Calculated properties

orthorhombic V6MnCo (Cmmm, #65), at 7.5 GPa / DFT-r2SCAN / density of states within about 0.4 eV of the Fermi level 0.800 states/eV per atom
orthorhombic Cu2SiTe3 (Imm2, #44), at 2 GPa / DFT-PBEsol / density of states within about 0.2 eV of the Fermi level 0.127 states/eV per atom / shear modulus (Hill average) 26.20 GPa / Young's modulus (Hill average) 70.03 GPa / Poisson's ratio (Hill average) 0.336 / longitudinal speed of sound in a polycrystal 4.194 km/s / transverse speed of sound in a polycrystal 2.083 km/s
hexagonal WS2 (P-6m2, #187) / r2SCAN+D3(BJ) / volume 18.5 Å³ per atom [experiment: WS2 (R3m): volume 17.74 Å³/atom (diffraction)]
monoclinic Nb2V2Pt (Cm, #8) / PET-MAD-S 1.6 (machine-learned potential) / energy relative to the P2/m order -21.88 meV/atom
monoclinic YSc2AlN4 (C2/m, #12), +1% biaxial strain in the (010) plane / DFT-r2SCAN / hole mass (harmonic mean over directions) 0.418 m_e / energy relative to the unstrained cell 2.927 meV/atom / mean in-plane stress, positive in tension 4.274 GPa
monoclinic Ta3NbRu2 (C2/m, #12) / DFT (LDA) (remark: doubtful: it includes the strain energy of another functional's geometry) / energy of formation -0.22 eV per atom
triclinic C6H10Cl4N4Sn (P-1, #2), at 1 GPa / HSE06+D3 / theoretical smallest direct gap 2.479 eV
ScOF (Pmmn) / GW (G0W0@HSE06) / theoretical band gap 7.90 eV
cubic TiOsFeAl (F-43m, #216), +1.2% biaxial strain in the (001) plane / DFT-r2SCAN / net moment 0.24 μB per atom
Ru2RhNi2Ga5 (R-3m), -0.5% uniaxial strain along [0001] / DFT (LDA) / density of states within about 0.2 eV of the Fermi level 0.407 states/eV per atom / energy relative to the unstrained cell 0.254 meV/atom / uniaxial stress, positive in tension -1.210 GPa
monoclinic Nb3MoAs6 (Cm, #8), at 6 GPa / DFT-PBEsol / density of states within about 0.2 eV of the Fermi level 0.322 states/eV per atom
rhombohedral Ca2ReRh3 (R-3m, #166) / DFT-PBEsol / lattice constant a 5.532 Å / lattice constant c 11.97 Å / density 9.028 g/cm³ / mean distance to the nearest neighbour 2.689 Å
rhombohedral Hf2AlN (R-3m, #166) / mBEEF (remark: doubtful: it includes the strain energy of another functional's geometry) / energy of formation -1.09 eV per atom
cubic Hf4Rh4Sb3As (P-43m, #215) / DFT-PBEsol / elastic constant C44 73.58 GPa / Poisson's ratio (Hill average) 0.313 / longitudinal speed of sound in a polycrystal 4.764 km/s / transverse speed of sound in a polycrystal 2.484 km/s / elastic Debye temperature 307.0 K
monoclinic Nb2TaC2 (C2/c, #15) / PET-OMat-S (machine-learned potential) / shear modulus (Hill average) 135.9 GPa / Young's modulus (Hill average) 340.3 GPa / Poisson's ratio (Hill average) 0.252 / longitudinal speed of sound in a polycrystal 6.474 km/s / transverse speed of sound in a polycrystal 3.729 km/s / elastic Debye temperature 520.6 K
tetragonal Sc2PtGa (P4/mmm, #123), on the lattice of Sc2CoGa / DFT-r2SCAN (remark: doubtful: differences from other cells or methods may come from unequal k-meshes, smearings or other settings) / shear modulus (Hill average) 48.33 GPa / Young's modulus (Hill average) 129.5 GPa / elastic constant C11 186.8 GPa / elastic constant C12 123.1 GPa / elastic constant C13 119.3 GPa / elastic constant C33 140.2 GPa
HgMgSe2 (Cmc21) / DFT-HSE06 / theoretical smallest direct gap 1.566 eV
FeRuPt4Ni4 (P4mm), +1.5% biaxial strain in the (110) plane, other dimensions held / DFT-HSE06 (remark: doubtful) / energy relative to the unstrained cell -5.191 meV/atom / mean in-plane stress, positive in tension 4.166 GPa
RuNiCo6 (Pmm2) / DFT-PBEsol / density of states within about 0.2 eV of the Fermi level 1.098 states/eV per atom / spin polarisation near the Fermi level -17.65 % / largest spin moment on one atom 1.628 μB
rhombohedral KCN (R3m, #160) / DFT-HSE06 / theoretical smallest direct gap 7.250 eV / hole mass (harmonic mean over directions) 3.574 m_e
Sc4RhCo2Hg (R-3m), +2.4% biaxial strain in the (0001) plane, other dimensions held / HSE12 / density of states within about 0.2 eV of the Fermi level 0.284 states/eV per atom / spin polarisation near the Fermi level 23.50 % / largest spin moment on one atom 1.901 μB
orthorhombic YScO3 (Pnma, #62), +1.5% uniaxial strain along [100] / HSE06+BSE / binding energy of the lowest direct exciton 0.601 eV / energy of the lowest bright exciton 5.617 eV / onset of strong absorption (10 per μm) 5.519 eV / reflectance at 589 nm 13.23 % / refractive index at 589 nm 2.143
trigonal Sr3Mg2Ag2Bi4 (P-3m1, #164) / rSCAN / theoretical band gap 0.00 eV
cubic TbPtBi (F-43m, #216) / LDA (VWN) / net moment 1.98 μB per atom
Co3CuNi2 (P3m1) / DFT-PBEsol / net moment 0.99 μB per atom
cubic ScCuZnAl (F-43m, #216) / DFT-PBEsol (remark: without LO-TO splitting) / top optical phonon 270 cm⁻¹
AuIn2 (Pnma), +1.6% biaxial strain in the (100) plane / DFT-r2SCAN / longest distance from In to its first shell of neighbours 3.582 Å / strain normal to the (100) plane -2.240 %
CaCu2Sn2 (Cmcm) / SevenNet-0 (machine-learned potential) (remark: without LO-TO splitting) / top optical phonon 209 cm⁻¹
orthorhombic SrIrRu (Imma, #74) / DFT-PBEsol / energy of formation 0.08 eV per atom
BaLi4As2 (R-3m) / DFT-PBEsol / theoretical smallest direct gap 1.124 eV
hexagonal Zr2FeIn3 (P6_3/mmc, #194) / DFT-HSE06 (remark: not the ground state) / density of states within about 0.4 eV of the Fermi level 0.457 states/eV per atom / spin polarisation near the Fermi level -19.34 %
NdIr2Cd (Pmma) / MACE-MPA-0 (machine-learned potential) / energy of formation -0.37 eV per atom